Heusler MnCo2Si
functional: PBEsol
Debye temperature from elastic constants: 591.3 K
measured: Debye temperature 520 K (calorimetric, low-temperature specific heat)